DFT results

Crystal & Space group & Case & Theory & Remark & Result & experimental value \\
\hline
Sr₃InAlSi₂(010) slab & Imm2 & slab thickness = 9.5 Å & DFT-PBEsol & - & WF 3.2 eV & - \\
W3Mo3Al2 & R32 & neutral Al-on-Mo antisite, 32-atom cell, from the pure elements & DFT-r2SCAN & - & ΔEf 1.0 eV & - \\
Mg₂TaN₃ & C2/m & Mo replacing Ta, substitution level 1/6 & DFT-r2SCAN & - & calculated highest occupied to lowest unoccupied eigenvalue gap 0.000 eV & - \\
Hf₂CuAs₄ & P4̄m2 & - & SOGGA & - & electronic DOS in a window of about ±0.4 eV centered on the Fermi energy 0.238 states/eV per atom & - \\
B₅P₂AsSb₂ & R3m & - & MACE-MPA-0 (machine-learned potential) & - & volume per atom 15 Å^3/atom & - \\
Ag₂AuGaF₆ & C2/m & neutral F monovacancy (2-fold site), supercell of 30 atoms & DFT-r2SCAN & - & average outward displacement of the defect's nearest neighbors -0.069 Å; largest displacement magnitude among host-lattice atoms 0.324 Å & - \\
wolframite nickel tungstate & - & - & TASK & not the ground state & highest spin magnetic moment among all atomic sites 1.672 Bohr magnetons & ordered moment 2.25 μB (for Ni, by neutron diffraction, on a single crystal) \\
Lu₂Au₂Sn(100) slab & P4₂/mnm & slab thickness = 11.6 Å & HISS & - & calculated energy band gap 0.0 eV & - \\
Lu₂ScCuO₆ & P1̄ & - & DFT-HSE06 & - & volume per atom 12 Å^3/atom & - \\
Pb2CdSeTe2 & C2/m & (110) surface, 12.5 Å film & TM & doubtful: it includes the strain energy of another functional's geometry & E_surf 0.3 J/m² & - \\
Sr₂Ti₂As₂OF₂ & I4/mmm & - & DFT-PBEsol & - & electronic DOS in a window of about ±0.2 eV centered on the Fermi energy 0.410 states/eV per atom & - \\
red lead & Pbam & - & DFT-HSE06 & - & calculated widest gap in the density of states around EF 1.879 eV; calculated highest occupied to lowest unoccupied eigenvalue gap 1.879 eV & Pb3O4 (red lead, P42/mbc): band gap 2.25 eV \\